DFT results

Task: estimate the PBEsol result for tetragonal MoTaC2 (space group P4/mmm, No. 123).
Answer: density of states within about 0.2 eV of the Fermi level 0.469 states/eV per atom and mean Fermi velocity 6.779 10⁵ m/s

Task: estimate the PBE result for HfSiC2 (space group P63mc) (+1.6% biaxial strain in the (0001) plane).
Answer: mean electron mass 0.34 electron masses

Q: What does r2SCAN give for trigonal Fe2BaGe2O8 (space group P-3c1, No. 165)?
A: The net moment is 0.00 μB per atom.

Q: What does PBEsol give for cubic SnK2Br6?
A: The volume is 32.4 Å³ per atom.

Task: estimate the PET-OMat-S (machine-learned potential) result for cubic NiCoRu2 (space group Fm-3m, No. 225) (at 6 GPa).
Answer: volume 12.1 Å³ per atom

Task: estimate the PBE result for tetragonal Al2YLuO6 (space group P4/mmm, No. 123) (cell parameters taken from LaYAl2O6).
Answer: mean distance to the nearest neighbour 2.036 Å and mean distance from the Lu site to its 12 nearest neighbours 2.654 Å

Task: estimate the PET-OMAD-S (machine-learned potential) result for tetragonal Ag5FCl4 (space group I4/mmm, No. 139) (+3% isotropic strain within the (100) plane).
Answer: energy relative to the unstrained cell 5.470 meV/atom and mean in-plane stress, positive in tension 1.405 GPa

Q: What does PBE give for rhombohedral ordered AgCl0.5Br0.5 (space group R-3m, No. 166) (remark: doubtful)?
A: The mean electronic relative permittivity is 5.453.

Task: estimate the GW (G0W0 from PBE) result for trigonal AlGaInN3 (space group P3m1, No. 156) (+2.25% isotropic strain within the (0001) plane).
Answer: theoretical smallest direct gap 1.406 eV

Q: What does r2SCAN give for trigonal TiMnP2 (space group P-3m1, No. 164)?
A: The net moment is 0.84 μB per atom.

Task: estimate the GW (G0W0 from PBEsol) result for cuprite Cu2O (at 3 GPa).
Answer: theoretical smallest direct gap 1.222 eV
When Cu2O (Pn-3m) at ambient pressure is measured, the band gap is 2.16 eV.

Task: estimate the LDA result for Ta6GeSi (space group Pm-3) (+2% biaxial strain in the (001) plane, other dimensions held).
Answer: density of states within about 0.2 eV of the Fermi level 1.094 states/eV per atom

Task: estimate the LDA result for CdZnTe2 (space group R3m).
Answer: volume 29.8 Å³ per atom

Q: What does MACE-MPA-0 (machine-learned potential) give for rhombohedral ordered Mg0.5Zn0.5O (space group R-3m, No. 166) (-0.5% [11-20] uniaxial strain) (remark: without LO-TO splitting)?
A: The top optical phonon is 544 cm⁻¹.

Task: estimate the rev-vdW-DF2 result for orthorhombic ordered MnSe0.25Te0.75 (space group Pmm2, No. 25) ([100]–[001] shear strain: +3.6%).
Answer: net moment 0.00 μB per atom

Q: What does LDA give for orthorhombic ordered TiSi0.5Ge0.5 (space group Pmmm, No. 47) (-3% [001] uniaxial strain)?
A: The density of states within about 0.2 eV of the Fermi level is 0.558 states/eV per atom, the energy relative to the unstrained cell is 3.273 meV/atom and the uniaxial stress, positive in tension is -2.115 GPa.

Task: estimate the PBE+D3(BJ) result for hexagonal MoNbS4 (space group P-6m2, No. 187) (uniaxially strained by +1% along [11-20], zero transverse strain).
Answer: density of states within about 0.2 eV of the Fermi level 0.433 states/eV per atom, energy relative to the unstrained cell 0.938 meV/atom and uniaxial stress, positive in tension 1.958 GPa

Task: estimate the PBE result for rock-salt ZnO (space group Fm-3m).
Answer: volume 10.2 Å³ per atom
In experiments on ZnO (P63mc), the volume is 11.80 Å³/atom (diffraction).

Q: What does MACE-MPA-0 (machine-learned potential) give for monoclinic AlCuNi (space group Cm, No. 8) (-2.4% [001] uniaxial strain)?
A: The volume is 12.2 Å³ per atom.

Q: What does PET-OMAD-S (machine-learned potential) give for Pb3SnS2Se2 (space group Pmmm)?
A: The energy of formation is -0.50 eV per atom.

Task: estimate the r2SCAN result for tetragonal NbBaPO2 (space group P4/mmm, No. 123).
Answer: volume 17.3 Å³ per atom

Q: What does r2SCAN give for orthorhombic TiGeSi (space group Fdd2, No. 43) (-1.6% isotropic strain within the (001) plane)?
A: The theoretical band gap is 0.00 eV.

Task: estimate the LDA result for hexagonal Ga6Mn6Mg (space group P6/mmm, No. 191) (remark: doubtful: it includes the strain energy of another functional's geometry).
Answer: energy of formation -0.04 eV per atom

Task: estimate the GFN1-xTB (tight binding) result for rhombohedral ordered Ge0.4Si0.6 (space group R3m, No. 160) (+1.2% isotropic strain within the (0001) plane).
Answer: energy relative to the unstrained cell 3.362 meV/atom and mean in-plane stress, positive in tension 1.896 GPa